{"compound": "rhombohedral NaAsSeTe", "space_group": "R3m", "method": "DFT-PBEsol", "elastic stiffness constant C33 [GPa]": 55.29, "elastic stiffness constant C44 [GPa]": 19.63, "Poisson's ratio (Voigt–Reuss–Hill average)": 0.260, "polycrystalline longitudinal sound velocity [km/s]": 3.712, "polycrystalline transverse sound velocity [km/s]": 2.115, "Debye temperature from elastic constants [K]": 238.6}
{"compound": "trigonal MgGeN2", "space_group": "P3m1", "method": "HSE06@PBE", "computed smallest direct gap [eV]": 1.496, "observed": "MgGeN2 (Pna21): band gap = 4.28 eV (film, optical transmittance)"}